KLi3 in Fm-3m
functional: SCAN
density of states within about 0.4 eV of the Fermi level: 0.536 states/eV per atom

W2Mo intermetallic in P-3m1, trigonal
functional: PET-MAD-S 1.6 (machine-learned potential)
energy of formation: 0.00 eV/atom

NiRuAl2 intermetallic in P4/mmm, tetragonal
functional: DFT (PBEsol)
density: 7.078 g/cm³
mean distance to the nearest neighbour: 2.535 Å
lattice constant a: 2.972 Å
lattice constant c: 5.677 Å
mean distance from the Ru site to its 14 nearest neighbours: 2.705 Å

D022 TiAl3 in I4/mmm, tetragonal
functional: DFT (r2SCAN)
resistivity from phonons at 300 K (in the basal plane): 9.278 μΩ cm
resistivity from phonons at 300 K (along c): 10.11 μΩ cm
electron-phonon coupling constant λ: 0.169
electrons' mean free path at 300 K: 15.98 nm
lab value: TiAl3 (I4/mmm): resistivity 20 μΩ cm (film, approximate value)

ordered Cd0.5Zn0.5O in P-4m2, tetragonal
functional: DFT (PBE)
volume: 14.4 Å³/atom

MgZnSe2 in R3m
functional: DFT (PBEsol)
energy of formation: -0.92 eV/atom

MgCdTe2 in R3m
functional: PET-OMAD-S (machine-learned potential)
elastic constant C44: 9.38 GPa
Poisson's ratio (Hill average): 0.367
longitudinal speed of sound in a polycrystal: 3.312 km/s
transverse speed of sound in a polycrystal: 1.519 km/s
elastic Debye temperature: 157.7 K

gallium aluminum nitride Ga2AlN3 in P3m1, trigonal, (0001) plane strained biaxially by +3%
functional: MACE-MPA-0+D3(BJ) (machine-learned potential)
energy relative to the unstrained cell: 24.63 meV/atom
mean in-plane stress, positive in tension: 11.43 GPa

3C-SiC in F-43m, +2% biaxial strain in the (110) plane
functional: MEAM (force field)
volume: 10.6 Å³/atom
lab value: unstrained SiC (F-43m): volume 10.35 Å³/atom (diffraction)

ordered BaTe0.25Se0.75 in Pm-3m, cubic
functional: DFT (PBEsol)
static permittivity: 15.0

δ′-NbN, (0001) plane strained biaxially by -1%
functional: PET-MAD-S 1.6 (machine-learned potential)
lowest optical phonon at the zone centre (negative if imaginary): 184.1 cm⁻¹

YGa2 in P6/mmm, at 1 GPa
functional: DFT (r2SCAN)
lattice constant a: 4.160 Å
lattice constant c: 4.119 Å
density: 6.144 g/cm³
mean distance to the nearest neighbour: 2.656 Å
shortest distance from Ga to its first shell of neighbours: 2.402 Å
longest distance from Ga to its first shell of neighbours: 2.402 Å
lab value: YGa2 (P6/mmm) at ambient pressure: a = 4.2, c = 4.1 Å

B2 MgAg in Pm-3m, cubic, at p = 15 GPa
functional: DFT (r2SCAN)
electron-phonon coupling constant λ: 0.163
electrons' mean free path at 300 K: 36.10 nm

rock-salt CaO in Fm-3m, cubic, (001) plane strained biaxially by +3.6%
functional: DFT (PBEsol)
remark: without LO-TO splitting
top optical phonon: 325 cm-1
lab value: unstrained CaO (Fm-3m): highest zone-centre phonon 311 cm⁻¹

Ca2ZnP2 in I4/mmm
functional: PBEsol+D3
lowest optical phonon at the zone centre (negative if imaginary): 40.16 cm⁻¹

bcc Mo, at p = 5 GPa
functional: PW91+SOC
density of states within about 0.2 eV of the Fermi level: 0.620 states/eV per atom
mean Fermi velocity: 8.077 10⁵ m/s

niobium molybdenum nitride NbMoN2 in Imm2, orthorhombic
functional: PET-MAD-S 1.6 (machine-learned potential)
bulk modulus: 233 GPa

L12 ZrIr3
functional: r2SCAN+rVV10
volume: 15.4 Å³/atom
lab value: volume 15.33 Å³/atom (diffraction)

TiNbAl2 intermetallic in I4/mmm, tetragonal
functional: DFT (PBEsol)
bulk modulus: 139 GPa

hexagonal NbB2
functional: DFT (PBEsol)
volume: 9.1 Å³/atom

rock-salt TiC in Fm-3m
functional: DFT (PBEsol)
lattice constant a: 4.293 Å
density: 5.026 g/cm³
mean distance to the nearest neighbour: 2.147 Å
shortest distance from C to its first shell of neighbours: 2.147 Å
longest distance from C to its first shell of neighbours: 2.147 Å
lab value: a = 4.329 Å (NaCl (B1) type, stoichiometric composition), density 4.93 g/cm³ (face-centred cubic, 298 K)

cubic SrF2 in Fm-3m, cubic
functional: DFT (PBE)
mean electron mass: 0.52 m_e

calcium palladium phosphide CaPd2P2 in I4/mmm, tetragonal
functional: DFT (r2SCAN)
density: 6.267 g/cm³
mean distance to the nearest neighbour: 2.478 Å
lattice constant a: 4.149 Å
lattice constant c: 9.695 Å
mean distance from the P site to its 5 nearest neighbours: 2.409 Å
lab value: a = 4.138 Å (powder X-ray diffraction)

rhodium sulfide RhS2 in P4_2/mnm, tetragonal
functional: DFT (PBE)
volume: 18.2 Å³/atom
lab value: RhS2 (Pa-3): volume 14.40 Å³/atom (diffraction)